- InGa5Te3Se3 [Cm], (001) biaxial strain, ε_∥ = +1%, ε_⊥ = 0: HSE06+D3(BJ) theoretical band gap 1.65 eV
- Nb2Ni3Si4 [P-3m1]: DFT-HSE06 theoretical band gap 0.00 eV
- V5Te4 [I4/m], [001], [110] shear strain component = +0.75%: PBEsol+DMFT theoretical band gap 0.00 eV
- HfCu2Zn [P4/mmm], on the lattice of TiCu2Zn: DFT-r2SCAN theoretical band gap 0.00 eV
- ScGaAl2O6 [P-3m1]: DFT-PBEsol theoretical band gap 3.37 eV
- CuSbSe [Pmn21]: DFT-HSE06 theoretical band gap 0.00 eV
- TaMoRh8 [Cmmm], +1% isotropic strain within the (001) plane: DFT-PBEsol theoretical band gap 0.00 eV
- Sc2SnS4 [Cmcm]: DFT-PBEsol theoretical band gap 0.33 eV
- CrVO4-type GaPO4 [Cmcm], on the lattice of AlPO4: GW (G0W0 from r²SCAN) theoretical band gap 6.70 eV [measured: unstrained GaPO4 (P3121): band gap 7.1 eV]
- YNi7Al4 [Pm]: HISS theoretical band gap 0.00 eV
- Ti3SiB [Cmcm], P = 4 GPa: DFT (LDA) theoretical band gap 0.00 eV
- Magnéli phase Ti9O17, (010) biaxial strain, ε_∥ = +2%, ε_⊥ = 0: GFN1-xTB (tight binding) theoretical band gap 0.00 eV
- IrMn3Ag2 [Pm], -3% biaxial strain in the (001) plane: DFT-PBEsol theoretical band gap 0.00 eV
- NbPt3S8 [P-3m1], +1.2% biaxial strain in the (0001) plane: DFT (LDA) theoretical band gap 0.00 eV
- VMo2 [P21/m]: WC theoretical band gap 0.00 eV
- K5PtCuO2 [P4/mmm]: DFT-PBEsol theoretical band gap 0.00 eV
- Hg2Be2SeTe3 [P3m1]: DFT-HSE06 theoretical band gap 0.45 eV
- Pd2Ni2Al [I4/mmm]: DFT-r2SCAN theoretical band gap 0.00 eV
- MgAg2F8 [I422]: DFT-HSE06 (remark: doubtful: two programs disagree under PBEsol) theoretical band gap 3.21 eV
- MgNbO3 [Cmcm]: PBEsol+DMFT theoretical band gap 0.00 eV
- MoCr3Al2C2 [P3m1], +0.5% isotropic strain within the (10-10) plane: DFT-HSE06 theoretical band gap 0.00 eV
- CuAl2S3I [Cm], +4.5% uniaxial strain along [100], other dimensions held: vdW-DF-C09 theoretical band gap 1.58 eV
- BaAg2GeSi [I4mm]: DFT-HSE06 theoretical band gap 0.00 eV
- Zn3Al2S5Se [R3], +2% isotropic strain within the (0001) plane: DFT-PBEsol theoretical band gap 2.13 eV
- B6As5Sb [Cm]: GLLB-SC theoretical band gap 1.32 eV
- Au8Mg3 [C2/m]: DFT-HSE06 theoretical band gap 0.00 eV
- Hg3Cd5S7Se [P3m1]: DFT-HSE06 theoretical band gap 1.17 eV
- Cs2GeF6 [Fm-3m]: SCAN theoretical band gap 7.24 eV
- ZnSnGeO5 [C2/c]: DFT-HSE06 theoretical band gap 3.76 eV
- PbGe2Si5 [Pmm2]: DFT-HSE06 theoretical band gap 0.47 eV
- CsSrCO3F [P-6m2], -2% biaxial strain in the (11-20) plane: DD-PBE0 theoretical band gap 8.19 eV
- KNbSe2 [P63/mmc]: WC theoretical band gap 0.67 eV